Co2HfSi2 (space group I4/mmm) (+1.5% biaxial strain in the (100) plane) was studied in BLYP, where its average volume per atom equals 14.1 Å3/atom. MgLa2 (space group Cmcm) was studied in PET-MAD-S 1.6 (machine-learned potential) (remark: doubtful: it relaxed to a cell whose proportions differ from the given one's by over 8%), where its average volume per atom equals 32.7 Å3/atom. Within r2SCAN, Ga3NP2 (space group Pmm2) is found to have an average volume per atom of 16.9 Å3/atom. BiSbTe3 (space group P2/m) (pressurized to 0.5 GPa) was studied in optB88-vdW, where its average volume per atom equals 35.0 Å3/atom. MoNiAl2 (space group Fm-3m) was studied in HSE06, where its average volume per atom equals 13.4 Å3/atom. Within HSE06, CuTi2Sb3 (space group P-4m2) is found to have an average volume per atom of 19.6 Å3/atom. Experiment gives CuTi2Sb3 (P-4m2) a volume of 22.18 Å³/atom (diffraction). Within HSE06, MgAg2PbSe4 (space group I-42m) is found to have an average volume per atom of 28.3 Å3/atom. Within PBEsol, BaPt4Cd (space group F-43m) is found to have an average volume per atom of 19.0 Å3/atom.